At the SevenNet-l3i5 (machine-learned potential) level, tetragonal Fe3TlCd2 (P4/mmm) (remark: without LO-TO splitting) shows an ω_max(Γ) of 220 1/cm. According to rVV10, monoclinic ferrocene (C10H10Fe) (at 2 gigapascals) (remark: without LO-TO splitting) has an ω_max(Γ) of 3193 1/cm. Experimentally, C10H10Fe (P21/c) at ambient pressure has a highest zone-centre phonon of 3105 cm⁻¹ (powder, 295 K, FTIR in KBr pellet). According to rVV10, C8H6Se2 (P21/c) (remark: without LO-TO splitting) has an ω_max(Γ) of 3153 1/cm. According to PET-OMat-S (machine-learned potential), cubic UAl2 (Fd-3m) (+0.8% [001] uniaxial strain) (remark: without LO-TO splitting) has an ω_max(Γ) of 420 1/cm.